Computed values

CuAl3 (space group #221) by WC => average DOS within approximately ±0.2 eV of the Fermi level 0.356 states/eV per atom, average electron speed at the Fermi level 12.11 10⁵ m/s
CsKScInCl6 (space group #146) by r2SCAN => average ε_∞ 3.149, long-wavelength index of refraction (isotropic average) 1.774, Δn (n_e − n_o) -0.027
ordered Mg0.2Zn0.8S0.8Se0.2 (space group #160), +3% biaxial strain in the (0001) plane by r2SCAN => wavenumber of the lowest-lying optical phonon at the Brillouin zone centre (negative if imaginary) 44.48 cm-1, average ε_∞ 5.251, long-wavelength index of refraction (isotropic average) 2.292, Δn (n_e − n_o) -0.059
Ca2H2BrI (space group #99) by HSE06 => CBM effective mass 0.62 m_e
NaFeI4 (space group #82) by r2SCAN => magnetic moment per atom 0.00 μ_B/atom
CdHgS2 (space group R3m) by PBEsol => atomic volume 25.0 A^3/atom
BeHgS2 (space group #31) by PBEsol on HSE06 bands + spin-orbit coupling (remark: doubtful) => μ_h (300 K, directional average) 18.32 cm² V⁻¹ s⁻¹
MgMoCu2 (space group #123) by BLYP => atomic volume 14.9 A^3/atom
La3SnO (space group Pm-3m) by HSE12s => atomic volume 25.8 A^3/atom
Zr3Sc3Ru2Pd4 (space group I4/mmm), -1.6% biaxial strain in the (110) plane by SevenNet-l3i5 (machine-learned potential) => wavenumber of the lowest-lying optical phonon at the Brillouin zone centre (negative if imaginary) -27.31 cm-1
Ta3In (space group #123) by r2SCAN => ab-plane electron-phonon resistivity at 300 K 23.24 micro-ohm cm, phonon resistivity ρ_ph parallel to c at T = 300 K 45.21 micro-ohm cm, electron-phonon coupling parameter 0.341, conduction-electron mean free path at 300 K 6.348 nm
ZrNiCuAl (space group #164) by EAM (force field) => Θ_D (elastic) 263.4 K
ZrTaNb2N4 (space group #25) by MACE-MPA-0 (machine-learned potential) => isotropic shear modulus μ (Hill approximation) 166.0 GPa, E_VRH 425.2 GPa, VRH Poisson's ratio 0.281, polycrystalline P-wave velocity 7.546 km/s, transverse elastic wave velocity in the polycrystal 4.167 km/s, Θ_D (elastic) 618.6 K
ZrNbWPd (space group Immm), +1% uniaxial strain along [010] by r2SCAN => atomic volume 17.4 A^3/atom
ordered Cd0.25Hg0.75O (space group #6), +2% biaxial strain in the (010) plane, other dimensions held by HSE06+D3(BJ) => computed band gap E_g 1.50 eV
Sc3Ag2Zn (space group #123) by r2SCAN => incompressibility 86 GPa
TaNbMo3 (space group #160) by r2SCAN => computed band gap E_g 0.00 eV
Zn4SSe2Te (space group I-42m), -3% uniaxial strain along [001], other dimensions held by r2SCAN0+SOC => computed lowest direct band-gap energy E_dir 3.345 eV, energy relative to the unstrained structure 6.124 meV atom⁻¹, stress along the uniaxial loading direction (positive for tension) -2.842 GPa
Nb3Mo2Ru (space group #123) by LDA => average DOS within approximately ±0.2 eV of the Fermi level 0.738 states/eV per atom
TaVIr2O8 (space group #71), -1% biaxial strain in the (001) plane by PET-OMat-S (machine-learned potential) => atomic volume 11.1 A^3/atom
IrCuAl4 (space group #166) by PBEsol => incompressibility 118 GPa
ordered Mg0.25Cd0.25Zn0.5Te (space group #38) by evGW@r2SCAN => computed lowest direct band-gap energy E_dir 2.592 eV
HfSn2O6 (space group #162), on the lattice of HfPt2O6 by r2SCANh => computed band gap E_g 5.10 eV
ScCo2Sn (space group Fm-3m) by vdW-DF-C09 => average DOS within approximately ±0.2 eV of the Fermi level 0.442 states/eV per atom, average electron speed at the Fermi level 3.649 10⁵ m/s, spin polarization ratio near the Fermi energy 61.37 %, maximum site-projected spin moment 0.538 μ_B; vs experiment: ordered moment = 0.55 μB (for Co, magnetization at 5 K)